DFT results

crystal, symmetry, case, functional, volume [Å³/atom], expt.
Ru₃W, "Pmmn, no. 59", -, DFT (PBEsol), 13.9, -
RuPtO4, Cmmm, at 4 GPa, optPBE-vdW, 10.9, -
AgHSe, "Aem2, no. 39", +3% biaxial strain in the (100) plane, r2SCAN+D3(BJ), 20.6, -
MgSSeZn, "R3m, no. 160", -2.4% biaxial strain in the (10-10) plane, DFT-LDA, 21.8, -
KAgO2, Pmmm, -, N12, 15.9, -
Zr2AgSi, P4/mmm, -, HISS, 18.5, -
tetragonal C₂Y, -, -, SOGGA, 13.3, volume 13.95 Å³/atom (diffraction)
NiAs-type BeTe, -, -, PET-OMat-S (machine-learned potential), 19.6, -